First-principles data

compound, symmetry, case, functional, remark, result, measured
SrWO3, Pm-3m, on the lattice of BaWO3, r2SCAN meta-GGA, -, lowest optical-branch frequency at the BZ center (negative for an imaginary mode) 86.64 cm⁻¹, -
AlInS3, P63/mmc, -, DFT (PBE), -, directional harmonic mean hole mass ⟨1/mh*⟩⁻¹ 0.803 m0, -
HfSn2SiO8, Pmmm, -, SevenNet-0 (machine-learned potential), -, lowest optical-branch frequency at the BZ center (negative for an imaginary mode) -42.02 cm⁻¹, -
Ge2TiSnO6, R3m, -, DFT (PBEsol), -, CBM effective mass 1.25 m0, -
Pb4AgO4Cl, -, "2D slab, +1% biaxial strain in its plane", r2SCAN+rVV10, -, calculated E_gap 3.16 eV, -
MnLi4B2O6, Pnnm, -, PBE+U, -, net spin moment 0.39 μ_B/atom, -
layered LiCoO2, R-3m, -, DFT (PBE), -, atomic volume 8.2 Å³/atom, "volume = 8.04 Å³/atom (298 K, diffraction)"
CuBa2S3, P-6, -, SevenNet-0 (machine-learned potential), -, enthalpy of formation -1.23 eV/atom, -
Cd5SeTe4, R3m, -, PET-OMAD-S (machine-learned potential), -, enthalpy of formation -0.41 eV/atom, -
La2MgO4, I4/mmm, -, LAK, -, CBM effective mass 0.57 m0, -
Bi4PO4Br, C2/m, -, MACE-MPA-0 (machine-learned potential), without LO-TO splitting, highest phonon wavenumber at q = 0 (without LO–TO splitting) 488 cm⁻¹, -
SnInNi6, P4/mmm, -, MACE-MPA-0 (machine-learned potential), -, single-crystal elastic constant C44 98.27 GPa; ν (Hill average) 0.297; longitudinal sound velocity vl (polycrystalline) 5.276 km s⁻¹; shear sound speed (polycrystalline) 2.833 km s⁻¹; θD from elastic constants 400.7 K, -
NbHfY2, Pmm2, -, DFT-LDA, doubtful: it includes the strain energy of another functional's geometry, enthalpy of formation 0.26 eV/atom, -
Sn2Ni9Sb, I4/mmm, -, DFT (PBE), -, enthalpy of formation -0.16 eV/atom, -
Sn3Ge4Si3, R3m, -, DFT (PBEsol), without LO-TO splitting, highest phonon wavenumber at q = 0 (without LO–TO splitting) 371 cm⁻¹, -
Pt2AlO4, Fd-3m, -, DFT (PBE), -, mass per unit volume 9.583 g/cm3; average nearest-neighbor distance ⟨dNN⟩ 1.941 Å; lattice parameter along the a axis 8.737 Å; avg. NN distance at the Pt site (6 neighbors) 2.221 Å, -